Computed values

Formula; Space group; lab value; Theory; Volume [Å³ per atom]
Cs4HgZnP2; R-3m; -; HSE06; 39.6
CuGaS2; Pna21; CuGaS2 (I-42d): volume = 18.72 Å³/atom (diffraction); r²SCAN; 18.6
LiZn3; P6/mmm; -; r²SCAN; 15.9
NbMo6N4; C2/m; -; r²SCAN; 11.8
Cu3Zn3In; I4mm; -; r²SCAN; 14.0
MgPt3O6; C2/m; -; HSE06; 12.3
NbMo2Ga; P42/mmc; -; r²SCAN; 15.7
Mg2GeTe4; Pnma; -; r²SCAN; 30.7
Ca2AuBi; P21/m; -; r²SCAN; 28.5
Pb2GeS4; P21; Pb2GeS4 (P21/c): volume = 25.22 Å³/atom (diffraction); r2SCAN+rVV10; 25.2
CaAlSiO3N; Pnma; -; r²SCAN; 9.3
Be2AsN3; Imm2; -; HSE06; 8.5
KNa3Ba4Mg4Ga4Se16; C2; -; r²SCAN; 27.9
Ba2Zn2TiN4; P42/mcm; -; r2SCAN+rVV10; 15.7
CaTi2O5; Pbam; -; r2SCANh; 11.7
Li8TaNb7O24; R3; -; r²SCAN; 10.6